{"compound": "Fe2P-type Pt2Ge", "space_group": "P-62m", "method": "PBEsol", "E_f [eV per atom]": -0.38}
{"compound": "1T-hafnium diselenide", "space_group": "P3̄m1", "system": "uniaxial strain ∥ [0001]: +1.5%", "method": "vdW-DF2", "electron effective mass m* [m_0]": 0.56}
{"compound": "PICl6", "space_group": "P-421m", "method": "r2SCAN+D4", "atomic volume [Å3/atom]": 30.6}
{"compound": "Ni₂Cu", "space_group": "P3̄m1", "system": "+0.75% biaxial strain parallel to (0001)", "method": "PBEsol", "atomic volume [Å3/atom]": 10.8}
{"compound": "NaBrF", "space_group": "I4/mmm", "system": "with the lattice vectors of NaClF", "method": "WC", "calculated E_gap [eV]": 0.69}
{"compound": "AuAg₂Te₂", "space_group": "C2/m", "method": "LDA", "D(E) averaged from about 0.2 eV below to about 0.2 eV above EF [states/eV per atom]": 0.280}
{"compound": "hcp Co", "space_group": "P63/mmc", "system": "-0.8% uniaxial strain along [1-100]", "method": "PBEsol", "D(E) averaged from about 0.2 eV below to about 0.2 eV above EF [states/eV per atom]": 0.853, "spin polarization near EF [%]": -62.43, "largest atomic spin magnetic moment [μ_B]": 1.552, "E_strain [meV/atom]": 0.730, "uniaxial stress (tension positive) [GPa]": -2.663, "measured": "unstrained Co (P63/mmc): ordered moment = 1.71 μB (powder, for Co)"}
{"compound": "Ga₃Al₂N₂Sb₃", "space_group": "Cm", "method": "r2SCAN", "D(E) averaged from about 0.2 eV below to about 0.2 eV above EF [states/eV per atom]": 0.103}